Simulation summary

* Ta4SnC2P, (11-20)-cut slab, ≈8-Å-thick layer with the outermost Sn substituted by Ge, indices in the ordered crystal's lattice basis: hybrid DFT (HSE06) theoretical energy gap 0.00 eV
* C40 tantalum disilicide, Na(Si) center, dopant: Na, 16.7%: DFT (r2SCAN) DOS within ~0.4 eV of EF 0.431 states/eV per atom
* intermetallic Mg2Ga (P6_3/mmc, hexagonal), (0001) surface plane, 21.6 Å thin film: DFT (r2SCAN) average nearest-neighbour interatomic distance 2.908 Å, slab thickness d between the centres of the outermost atoms 18.82 Å, shortest nearest-neighbor distance 2.891 Å
* iron digermanide (I4/mcm, tetragonal), Co(Ge) center, site fraction 1/16: DFT (r2SCAN) energy of substitution 0.50 eV
* lithium zinc nitride Li4ZnN2 (C2/m, monoclinic): DFT (PBEsol) median ħω of optical transitions 4.819 eV
* Cu3AsSe4 (Pmn21), neutral Cu vacancy (site 1 of 2), 32-atom cell: DFT (r2SCAN) DOS within ~0.4 eV of EF 0.332 states/eV per atom
* Ge5Si2C (Cmm2, orthorhombic), neutral Ge(C) center, supercell size: 32 atoms: GFN1-xTB (tight binding) DOS within ~0.4 eV of EF 0.136 states/eV per atom
* Sn3Ge2Se10 (P-1), neutral Sn interstitial, 30-atom cell, from the pure elements: HSE06+D3(BJ) (remark: doubtful: it includes the strain energy of another functional's geometry) defect formation enthalpy ΔHf -0.47 eV
* intermetallic ZrV4Mo (F-43m, cubic): DFT (r2SCAN) a-axis length 7.151 Å
* intermetallic BaCoGa6 (P4/mmm, tetragonal), Ru(Co) center, site fraction 1/4: SOGGA (remark: doubtful: it includes the strain energy of another functional's geometry) energy of substitution 0.20 eV
* CaZnSn (P63mc), Sb substituting for Sn, 1 in 8: hybrid DFT (HSE06) DOS within ~0.4 eV of EF 0.190 states/eV per atom
* magnesium gold nitride Mg3AuN (Pm-3m, cubic), neutral Au(Mg) center, supercell size: 40 atoms: MS-B86bl DOS within ~0.4 eV of EF 0.308 states/eV per atom
* palladium telluride Pd3Te2 (Cmcm, orthorhombic), (110) surface plane, 11.1 Å thin film: DFT (LDA) (remark: doubtful) DOS within ~0.2 eV of EF 0.507 states/eV per atom
* tin disulfide (I4_1/amd, tetragonal), Ca(Sn) center, site fraction 1/8: hybrid DFT (HSE06) theoretical largest spacing between adjacent energy levels near the Fermi level 1.684 eV, theoretical occupied-unoccupied gap 0.000 eV; vs experiment: undoped SnS2 (P-3m1): band gap = 2.29 eV (300 K, piezoreflectance)
* NaTaOCl4 (C2/m, monoclinic): HSE06+D3 a-axis length 12.99 Å, unit cell dimension b 3.839 Å, c lattice constant 6.903 Å, volumetric mass density 3.675 g/cm3, average nearest-neighbour interatomic distance 2.322 Å, cell angle beta (conventional cell) 108.3 °
* intermetallic ScPdIn2 (C2/m, monoclinic): hybrid DFT (HSE06) (remark: doubtful: it includes the strain energy of another functional's geometry) formation energy from the elements -0.68 eV per atom
* intermetallic Y2Ni2Sn (Immm, orthorhombic), (010) surface plane, 8.3 Å thin film: HSE12 DOS within ~0.2 eV of EF 0.515 states/eV per atom
* indium aluminum sulfide InAlS3, P(S) center (site 1 of 3) in a sheet, site fraction 1/24: DFT (PBEsol) theoretical occupied-unoccupied gap 0.658 eV
* Pd3Au4Cu (C2/m), (010) surface, 4.0 Å film: HISS electron work function 5.14 eV
* In3GaSb4 (Pm-3m): DFT (r2SCAN) DOS within ~0.4 eV of EF 0.557 states/eV per atom
* magnesium indium telluride (Ama2, orthorhombic): hybrid DFT (HSE06) formation energy from the elements -0.61 eV per atom
* Ga3AlSe3S (P6_3mc, hexagonal), Ge(Al) center, site fraction 1/6: HSE06+D3(BJ) theoretical largest spacing between adjacent energy levels near the Fermi level 0.984 eV, theoretical occupied-unoccupied gap 0.000 eV
* radium strontium bromide RaSrBr4 (R-3m, rhombohedral), Na(Sr) center, site fraction 1/4: PBE0 theoretical largest spacing between adjacent energy levels near the Fermi level 4.803 eV, cell spin magnetic moment 1 μB, largest atomic spin magnetic moment 0.085 μB
* intermetallic Fe2PtCo4Ni2 (C2/m, monoclinic): BEEF-vdW DOS within ~0.4 eV of EF 1.022 states/eV per atom, spin polarisation of the electronic states near the Fermi level -60.25 %, largest atomic spin magnetic moment 2.680 μB